With BEEF-vdW, we obtain for KDyTe2 in R-3m a net magnetic moment of 1.21 μB/atom.
With r2SCAN, we obtain for Ir2Ni in No. 164 (lattice fixed to that of RuIr2) a net magnetic moment of 0.27 μB/atom.
With MS-B86bl, we obtain for MnSb2 in No. 140 a net magnetic moment of 1.06 μB/atom.
Calculations on Cr3Al in Fm-3m with HSE06 (remark: doubtful) yield a net magnetic moment of 0.75 μB/atom.
With rev-vdW-DF2+SOC, we obtain for HgMn3Te4 in No. 6 (remark: not the ground state) a net magnetic moment of 1.85 μB/atom.
With rev-vdW-DF2, we obtain for RuLaSrBaO6 in No. 146 (under uniaxial strain of +1.5% in the [11-20] direction) (remark: not the ground state) a net magnetic moment of 0.30 μB/atom.
With LDA, we obtain for Mn2SrSb2 in No. 164 (remark: not the ground state) a net magnetic moment of 0.95 μB/atom.
Calculations on VInCaF6 in No. 149 (under uniaxial strain of -2.25% in the [0001] direction) with PBEsol+SOC yield a net magnetic moment of 0.22 μB/atom.
With LDA+U+SOC, we obtain for Au2NiF8 in No. 12 a net magnetic moment of 0.18 μB/atom.
Calculations on AlZnFe in No. 42 with EV93 yield a net magnetic moment of 0.45 μB/atom.
Calculations on TiFeCoSi in F-43m (on the lattice of CrFeCoSi) with PBEsol yield a net magnetic moment of 0.25 μB/atom. In experiments on unstrained TiFeCoSi (F-43m), the saturation moment per atom is 0.3108 μB (magnetometry).
Calculations on Cu2FeGeSe4 in I-42m with PBEsol yield a net magnetic moment of 0.00 μB/atom.
With HSE06+D3(BJ), we obtain for OsHBr6 in No. 12 (under 8 GPa pressure) a net magnetic moment of 0.00 μB/atom.
Calculations on VMg3O4 in No. 13 with r²SCAN0 yield a net magnetic moment of 0.00 μB/atom.
Calculations on SnFeCd in No. 129 with optB86b-vdW yield a net magnetic moment of 0.00 μB/atom.
Calculations on ZnPt4Co in No. 123 with AM05 yield a net magnetic moment of 0.45 μB/atom.